Calculations on Sr2AuSi in Amm2 with MACE-MPA-0 (machine-learned potential) yield a shear modulus (Hill average) of 19.09 GPa, a Young's modulus (Hill average) of 49.16 GPa, a Poisson's ratio (Hill average) of 0.288, a longitudinal speed of sound in a polycrystal of 3.379 km/s, a transverse speed of sound in a polycrystal of 1.844 km/s and an elastic Debye temperature of 197.9 K.

Calculations on ZnBaGe in P63/mmc (under biaxial strain of +0.8% in the (0001) plane) with HSE yield a lowest optical phonon at the zone centre (negative if imaginary) of 64.95 cm⁻¹.

Calculations on ordered Zr0.25Ti0.75C in Cmmm with PBEsol+DMFT yield a largest lasting moment of a d shell in the paramagnet of 0.000 μB, a largest instantaneous moment of a d shell of 1.483 μB and a mass enhancement of the quasiparticles of 1.032.

Calculations on AuMoTi2 in P4/mmm with AM05 yield a volume of 15.8 Å³/atom.

Calculations on SnHfS3Se in Pm with HSE06+D3(BJ) yield a formation energy of -1.13 eV/atom.

With GGA-PBEsol, we obtain for Nb4As3P in C2 a transverse speed of sound in a polycrystal of 3.636 km/s and an elastic Debye temperature of 470.6 K.

With GGA-PBEsol, we obtain for ordered Hf0.5Ti0.5WO4 in Imm2 a density of states within about 0.4 eV of the Fermi level of 0.432 states/eV per atom, a shear modulus (Hill average) of 95.27 GPa, a Young's modulus (Hill average) of 253.7 GPa, a Poisson's ratio (Hill average) of 0.332, a longitudinal speed of sound in a polycrystal of 6.538 km/s and a transverse speed of sound in a polycrystal of 3.281 km/s.

With r²SCAN, we obtain for Fe5Ge in Cmmm a lattice constant a of 3.951 Å, a lattice constant b of 11.75 Å, a lattice constant c of 3.133 Å, a density of 8.036 g/cm³ and a mean distance to the nearest neighbour of 2.496 Å.

With HSE06+BSE, we obtain for PNO in Cc a binding energy of the lowest direct exciton of 1.488 eV, an energy of the lowest bright exciton of 6.027 eV and a refractive index at 589 nm with excitons of 1.855.

As measured, HgS (F-43m) has a volume of 25.05 Å³/atom (diffraction). With r2SCAN+D3(BJ)-ATM, we obtain for HgS in P42/mnm a volume of 27.0 Å³/atom.

With HSE06+D3(BJ), we obtain for Sn2Hf3S5Se5 in P3m1 a mean electron effective mass of 0.41 m_e.

With PET-OMat-S (machine-learned potential), we obtain for V2Hf3CN4 in P3m1 a volume of 10.8 Å³/atom.